{"compound": "alpha-GeS", "system": "sheet, number of layers: 2", "method": "DFT-LDA", "calculated E_gap [eV]": 1.37, "measured": "GeS (Pnma): band gap = 1.6 eV (nanostructure, 60 layers, absorption edge)"}
{"compound": "rhombohedral Bi2Te3", "space_group": "R-3m, #166", "system": "sheet, 1 ML", "method": "HSE06 hybrid DFT", "calculated E_gap [eV]": 1.50, "measured": "Bi2Te3 (R-3m): band gap = 0.1 eV (film, 2 layers, Scanning tunnelling spectroscopy)"}
{"compound": "C", "system": "sheet", "method": "DFT (PBEsol)", "calculated E_gap [eV]": 0.00}
{"compound": "Sb2Te3", "system": "sheet", "method": "RPBE", "calculated E_gap [eV]": 0.74}
{"compound": "cubic ordered Al0.75In0.25As", "space_group": "P-43m, #215", "method": "DFT (PBEsol)", "calculated E_gap [eV]": 1.07}
{"compound": "(100) tetragonal KLaTiO4 surface", "space_group": "P4/nmm, #129", "system": "3.8 Å slab", "method": "DFT (PBEsol)", "calculated E_gap [eV]": 3.64, "measured": "bulk KLaTiO4 (P4/nmm): band gap = 4.09 eV (powder)"}
{"compound": "HfZrO4", "space_group": "Cmmm", "system": "(100) surface, 10.4 Å film", "method": "rev-vdW-DF2", "calculated E_gap [eV]": 2.47}
{"compound": "(110) tetragonal PbSnTe2 surface", "space_group": "P4/mmm, #123", "system": "19.4 Å slab", "method": "HSE06@PBE", "calculated E_gap [eV]": 0.98}
{"compound": "InGaAlAs3", "system": "(010) film, t_film ≈ 10 Å, surface ∥ parent {100}_tet, Sb replacing the outermost As", "method": "r2SCAN meta-GGA", "calculated E_gap [eV]": 0.55}
{"compound": "monoclinic In6Ga2Te3Se5", "space_group": "Pm, #6", "method": "PBE0@PBE", "calculated E_gap [eV]": 1.41}
{"compound": "monoclinic In2SiGeO7", "space_group": "Cm, #8", "method": "DFT-LDA", "calculated E_gap [eV]": 2.63}
{"compound": "(001) monoclinic TiGeSi surface", "space_group": "C2/c, #15", "system": "10.9 Å slab", "method": "LDA (VWN)", "calculated E_gap [eV]": 0.00}
{"compound": "(010) orthorhombic ordered K0.8Na0.2Cl surface", "space_group": "Immm, #71", "system": "9.2 Å slab", "method": "HSE06@PBE", "calculated E_gap [eV]": 6.19}
{"compound": "GeSc2Se2Te2", "space_group": "Imm2", "system": "(010) surface, 5.7 Å film", "method": "DFT (PBEsol)", "calculated E_gap [eV]": 0.73}
{"compound": "monoclinic ordered Ge0.5Sn2.5N4", "space_group": "Pm, #6", "method": "HSE06@PBE", "calculated E_gap [eV]": 1.16}
{"compound": "MgIn5", "system": "(10-10) film, about 10 Å thick ({11-20} on the underlying hexagonal axes), with Al for the outermost In", "method": "r2SCAN+D3(BJ)-ATM", "calculated E_gap [eV]": 0.00}
{"compound": "Na2HgO2", "space_group": "I4/mmm", "system": "(100) surface, 3.5 Å film", "method": "HSE06@PBE", "calculated E_gap [eV]": 3.18}
{"compound": "(001) monoclinic ZnTa2O6 surface", "space_group": "C2, #5", "system": "5.8 Å slab", "method": "DFT (PBEsol)", "calculated E_gap [eV]": 3.83, "measured": "bulk ZnTa2O6 (Pbcn): band gap = 4.36 eV"}
{"compound": "(11-20) wurtzite CdS surface", "system": "6.2 Å slab", "method": "HSE06@PBE", "calculated E_gap [eV]": 2.97, "measured": "bulk CdS (greenockite, P63mc): band gap = 2.4 eV"}
{"compound": "orthorhombic Rb2TeBr3Cl3", "space_group": "Fmm2, #42", "method": "GW (G0W0@PBE)", "calculated E_gap [eV]": 3.07}
{"compound": "(001) rock salt PbTe surface", "system": "19.3 Å slab", "method": "HSE06 hybrid DFT", "calculated E_gap [eV]": 1.41, "measured": "bulk PbTe (rock salt, Fm-3m): band gap = 0.31 eV (300 K)"}
{"compound": "Ni8Ag2Cu2Sn3Sb", "space_group": "I4/mmm", "method": "DFT-LDA", "calculated E_gap [eV]": 0.00}
{"compound": "(11-20) wurtzite InP surface", "system": "6.3 Å slab", "method": "r2SCAN meta-GGA", "calculated E_gap [eV]": 1.56, "measured": "InP (P63mc): band gap = 1.42 eV (nanostructure, 300 K, photoluminescence)"}
{"compound": "(111) cubic Ag2O surface", "system": "13.6 Å slab", "method": "HSE06+D3(BJ)", "calculated E_gap [eV]": 1.38, "measured": "bulk Ag2O (Pn-3m): band gap = 1.2 eV (300 K)"}
{"compound": "(11-20) rhombohedral ordered Ga0.5Al0.5N surface", "space_group": "R3m, #160", "system": "7.9 Å slab", "method": "DFT (PBE)", "calculated E_gap [eV]": 1.79}
{"compound": "3R-MoSe2", "system": "sheet, number of layers: 2", "method": "PBE+D3(BJ)", "calculated E_gap [eV]": 1.09, "measured": "MoSe2 (R3m): optical gap = 1.54 eV (nanostructure, 1 layer, photoluminescence)"}
{"compound": "W3Mo2Si10", "space_group": "Fmmm", "system": "(010) surface, 7.8 Å film", "method": "DFT (PBEsol)", "calculated E_gap [eV]": 0.00}
{"compound": "(110) c-BAs surface", "system": "20.4 Å slab", "method": "r2SCAN meta-GGA", "calculated E_gap [eV]": 0.53, "measured": "BAs (cubic, F-43m): band gap = 2.1 eV (single crystal, (110) face, approximate, interior of cleaved surface, p-type, possible tip-induced band bending, scanning tunnelling spectroscopy)"}
{"compound": "W3GeSi5", "space_group": "Fmm2", "system": "(100) surface, 9.1 Å film", "method": "PW91", "calculated E_gap [eV]": 0.00}
{"compound": "(110) orthorhombic PtSn4 surface", "space_group": "Ccce, #68", "system": "8.3 Å slab", "method": "DFT (PBE)", "calculated E_gap [eV]": 0.00, "measured": "bulk PtSn4 (orthorhombic PtSn4 type, Ccce): band gap = 0 eV (metallic, no gap)"}
{"compound": "monoclinic HfSnGeSi3N8", "space_group": "Pm, #6", "method": "GLLB-SC", "calculated E_gap [eV]": 3.54}
{"compound": "(11-20) trigonal TaWN2 surface", "space_group": "P3m1, #156", "system": "9.0 Å slab", "method": "DFT-LDA", "calculated E_gap [eV]": 0.00}